## alpha-tungsten silicide
DFT (LDA) results
density of states within about 0.4 eV of the Fermi level: 0.122 states/eV per atom
shear modulus (Hill average): 205.2 GPa
Young's modulus (Hill average): 478.8 GPa
elastic constant C11: 457.0 GPa
elastic constant C12: 128.0 GPa
elastic constant C13: 103.4 GPa
measured: shear modulus 204 GPa, Young's modulus 468 GPa, C11 442.8 GPa, C12 121.7 GPa, C13 81 GPa

## Al2Ga2N2PAs (space group Pm), 3 + 3 superlattice
revPBE+D3(BJ) results
density of states within about 0.4 eV of the Fermi level: 0.100 states/eV per atom

## trigonal GaInPSb (space group P3m1, no. 156)
LAK results
density of states within about 0.4 eV of the Fermi level: 0.123 states/eV per atom

## hexagonal CoRu2W (space group P-6m2, no. 187)
DFT (LDA) results
density of states within about 0.4 eV of the Fermi level: 1.167 states/eV per atom
spin polarisation near the Fermi level: 0.13 %
largest spin moment on one atom: 0.898 μB

## monoclinic Pt2Co4IrPd (space group P2/c, no. 13), 2/2 superlattice
DFT-PBEsol results
density of states within about 0.4 eV of the Fermi level: 1.169 states/eV per atom
spin polarisation near the Fermi level: -49.77 %
largest spin moment on one atom: 1.864 μB

## trigonal Pb4C2SnGe (space group P3m1, no. 156), 2/2 superlattice
DFT-PBE results
density of states within about 0.4 eV of the Fermi level: 0.446 states/eV per atom

## Mn2Fe2CoNi (space group P4mm), 1 + 1 superlattice
DFT-PBEsol results
remark: doubtful
density of states within about 0.4 eV of the Fermi level: 1.286 states/eV per atom
largest spin moment on one atom: 2.782 μB

## hcp cadmium metal (space group P6_3/mmc, no. 194)
DFT (LDA) results
density of states within about 0.4 eV of the Fermi level: 0.220 states/eV per atom

## orthorhombic Ni4PtPdFe2 (space group Pmm2, no. 25), 1/1 superlattice
DFT (LDA) results
density of states within about 0.4 eV of the Fermi level: 0.963 states/eV per atom
spin polarisation near the Fermi level: -56.18 %
largest spin moment on one atom: 2.942 μB

## trigonal vanadium(IV) selenide (space group P-3m1, no. 164)
r2SCAN+rVV10 results
remark: not the ground state
density of states within about 0.4 eV of the Fermi level: 0.491 states/eV per atom
spin polarisation near the Fermi level: 52.96 %
largest spin moment on one atom: 1.187 μB

## rhombohedral SnZrHf2H8 (space group R-3m, no. 166), 2/2 superlattice
DFT-PBEsol results
density of states within about 0.4 eV of the Fermi level: 0.286 states/eV per atom

## monoclinic Ti2ZrHfN2 (space group P2_1, no. 4), 2/2 superlattice
DFT-PBE results
density of states within about 0.4 eV of the Fermi level: 0.522 states/eV per atom